Computed values

triclinic NH₄P₄NH₂I₈ (P1) by r2SCAN+D4 → atomic volume 27.8 Å³ per atom
cubic calcium carbonate (CaCO₃) (P2₁3) by r²SCAN → atomic volume 12.5 Å³ per atom; vs expt.: CaCO3 (R-3c): volume 12.29 Å³/atom (298 K, diffraction)
trigonal nickel(III) phosphate (NiPO₄) (P3₁21) by r²SCAN → atomic volume 12.8 Å³ per atom
hexagonal SrBeGe (P6̄m2) by r²SCAN → atomic volume 22.0 Å³ per atom